DFT results

Crystal & Space group & Case & Functional & Remark & Result & measured \\
\hline
orthorhombic Au$_{12}$Sn$_3$Sb & Pmm2 & - & DFT (r2SCAN) & - & ΔH$_f$ 0.01 eV atom⁻¹ & - \\
orthorhombic HfTi$_3$ & Imm2 & +2.4% uniaxial strain along [100], other dimensions held & DFT-PBE & - & average DOS within approximately ±0.2 eV of the Fermi level 1.102 states/eV per atom; mean magnitude of the group velocity on the Fermi surface 2.582 10⁵ m/s & - \\
Ba2HfPbO6 & P4/mmm & +1.5% uniaxial strain along [100] & SevenNet-l3i5 (machine-learned potential) & - & ΔE vs. the undeformed cell 2.261 meV per atom; stress along the uniaxial loading direction (positive for tension) 3.034 GPa & - \\
rhombohedral SbAlP$_2$ & R3m & - & DFT-PBE & - & minimum optical phonon frequency ω$_{min}$ at the Γ point (imaginary modes negative) 56.03 cm^-1 & - \\
monoclinic VCuCl$_2$F & P2/m & - & DFT (r2SCAN) & not the ground state & cell volume per atom 18.0 Å³/atom & - \\
hexagonal Ru$_3$Si$_2$ & P$\bar{6}$m2 & - & r2SCAN+rVV10 & - & cell volume per atom 14.5 Å³/atom & - \\
zinc-blende beryllium telluride & - & - & GLLB-SC & - & m$_h$* (harmonic average over directions) 0.300 mₑ & - \\
cubic Cs$_2$CuF$_6$ & Fm$\bar{3}$m & - & MACE-MPA-0 (machine-learned potential) & - & cell volume per atom 23.1 Å³/atom & volume 19.41 Å³/atom (diffraction) \\